First-principles data

| crystal | symmetry | case | theory | remark | result | measured |
|---|---|---|---|---|---|---|
| VO (vanadium monoxide) | C2/m, no. 12 | - | r2SCAN meta-GGA | - | ρ 5.71 g/cm^3; E_coh 5.97 eV per atom | VO (Fm-3m): density 5.758 g/cm³; VO (cubic, Fm-3m): cohesive energy 6.1555 eV per atom (0 K) |
| ScHf9Ir3Si | P63/mmc, no. 194 | - | r2SCAN meta-GGA | - | magnetic moment per atom 0.00 μB per atom | - |
| Si (silicon) | C2221, no. 20 | spin polarization neglected | GGA-PBE | - | ρ 2.59 g/cm^3; E_coh 4.29 eV per atom | Si (diamond, Fd-3m): cohesive energy 456 kJ/mol; Si (phase not stated): density 2.33 g/cm³ (77 K) |
| full-Heusler YPd2Sn | - | - | r2SCAN meta-GGA | - | V/N 19.2 Å³/atom | volume 18.81 Å³/atom (diffraction) |
| URu3Si2 | P6/mmm, no. 191 | - | r2SCAN meta-GGA | - | largest atomic magnetic moment 2.20 Bohr magnetons; magnetic polarization J 0.23 T; magnitude of the spin polarization at the Fermi level 21 %; energy by which FM order is favored over the best competing order 21 meV per magnetic atom | - |
| Y3Co2Ge3 | Cmcm, no. 63 | - | r2SCAN meta-GGA | - | V/N 19.1 Å³/atom | - |
| LiGeTaO5 | Cc, no. 9 | start: r²SCAN | GW (G0W0@r2SCAN) | - | calculated band gap E_g 6.12 eV | - |
| HgIn2Se4 (mercury indium selenide) | Fd-3m, no. 227 | - | r2SCAN+rVV10 | - | ρ 6.67 g/cm^3; formation energy with respect to competing phases 6 meV per atom; E_coh 2.98 eV per atom | HgIn2Se4 (defect chalcopyrite, I-4): density 6.26 g/cm³ (298 K) |
| MoPt | Pmma, no. 51 | - | GGA-PBE | - | shear modulus of elasticity 138.7 GPa; Young modulus 356 GPa | - |
| Zr2Co3Bi2 | P-4m2, no. 115 | - | r2SCAN meta-GGA | - | ρ 10.28 g/cm^3; formation energy with respect to competing phases 239 meV per atom; E_coh 4.42 eV per atom; Fermi-level density of states 0.28 per eV per atom | - |
| BCl3 (boron trichloride) | P63/m, no. 176 | - | HSE06 hybrid DFT | - | calculated smallest direct gap 6.29 eV | - |
| SmBS3 | Pna21, no. 33 | - | GGA-PBE | 4f moments left out | magnetic moment per atom 0.00 μB per atom | - |